When InGaSe$_{3}$ (No. 155) is calculated with MACE-MPA-0 (machine-learned potential), the volume is 24.3 Å³/atom.
We ran EAM (force field) on MgAgCu (Imma) and found that its bulk modulus B$_{0}$ is 82 GPa.
When Li$_{2}$NiCo$_{3}$O$_{8}$ (No. 160) is calculated with GGA-PBE, the calculated density is 4.787 g cm⁻³, the average distance from each atom to its closest neighbor is 1.877 Å, the unit cell dimension a is 5.669 Å, the unit cell dimension c is 14.11 Å and the average Ni-site bond length (4 nearest neighbors) is 1.900 Å.
When alpha-titanium (No. 194) is calculated with GFN1-xTB (tight binding), the elastic stiffness coefficient c$_{44}$ is 46.85 GPa, the Poisson's ratio ν$_{H}$ in the Hill approximation is 0.337, the longitudinal wave velocity of the polycrystalline aggregate is 7.230 km/s, the transverse elastic wave velocity in the polycrystal is 3.587 km/s and the θ$_{D}$^el is 454.9 K. In the lab, it shows a C44 of 46.5 GPa (α (hcp), single crystal, 298 K), a Poisson's ratio of 0.34 (>99% pure), a longitudinal speed of sound of 6.07 km/s (polycrystal, 295 K), a transverse speed of sound of 3.125 km/s (polycrystal, 295 K) and a Debye temperature of 420 K (compiled low-temperature limit).
When SnSiO4 (I-4m2) is calculated with SevenNet-0 (machine-learned potential), the elastic stiffness coefficient c$_{11}$ is 269.5 GPa, the elastic stiffness coefficient c$_{12}$ is 107.8 GPa, the elastic stiffness coefficient c$_{13}$ is 146.9 GPa, the elastic stiffness coefficient c$_{33}$ is 246.4 GPa and the elastic stiffness coefficient c$_{44}$ is -175.2 GPa.
We ran GW (G₀W₀@PBE) on Sr$_{2}$PbTiO$_{6}$ (No. 99) ([110]–[001] shear strain: +4.5%) and found that its calculated smallest direct gap is 2.006 eV.
When PtSbTe$_{3}$ (No. 166) is calculated with rev-vdW-DF2, the density of states N(E) averaged over approximately E$_{F}$ ± 0.2 eV is 0.503 states/eV per atom.
When In$_{3}$AlAs$_{4}$ (No. 160) is calculated with GGA-PBEsol, the ΔE$_{f}$ is -0.24 eV atom⁻¹.
We ran MACE-MPA-0 (machine-learned potential) on an ultrathin sheet of BiSbTe$_{3}$ (under an in-plane biaxial strain of +0.75%) and found that its elastic strain energy is 0.743 meV/atom and its avg. in-plane σ$_{2D}$ (tension > 0) is 0.467 N/m.
We ran RPBE on In$_{2}$Ga$_{2}$SeTe$_{3}$ (No. 42) (-1.5% biaxial strain parallel to (100)) (remark: doubtful: the gap is so narrow that the bands may be inverted) and found that its hole effective mass (harmonic mean over directions) is 0.359 m₀.
We ran GGA-PBE on WSe$_{3}$ (tungsten triselenide) (No. 12) and found that its volume is 24.0 Å³/atom.
When YScMn2O6 (P-3m1) is calculated with MACE-MPA-0 (machine-learned potential) (remark: not the ground state), the lowest optical phonon frequency at Γ (imaginary shown as negative) is -64.70 cm^-1.